Simulation summary

Experimentally, Ag (Fm-3m) has a volume of 17.06 Å³/atom (diffraction). DFT (r2SCAN) gives Ag (space group Fm-3m) a volume of 17.3 Å³ per atom.